crystal & space group & system & measured & theory & remark & theoretical VBM–CBM gap [eV] \\
\hline
CuHg2BSe4 & C2, #5 & - & - & LDA & - & 0.00 \\
ScZr4Co5 & P4/mmm & (101) surface, 9.2 Å film & - & HSE06 & - & 0.00 \\
anti-NiAs-type RhB(10-10) slab & - & d_slab = 5.8 Å & - & LDA & - & 0.00 \\
BiSb3Se4Te2 & Cm, #8 & ultrathin sheet, 3L & - & HSE06+D3 & doubtful: the cell may not be fully relaxed & 1.06 \\
TaGaOCl4 & C2 & sheet, 2 layers & - & HISS+SOC & - & 3.12 \\
Cs2AuMnBr6(100) slab & I4/mmm, #139 & d_slab = 11.6 Å & - & HISS & - & 1.73 \\
Al4B2N2AsP3 & P1, #1 & - & - & LAK & - & 0.96 \\
CoBr2 & P-3m1, #164 & - & CoBr2 (P-3m1): band gap 3.0 eV (film, 1 layer, scanning tunnelling spectroscopy) & HSE12 & - & 4.22 \\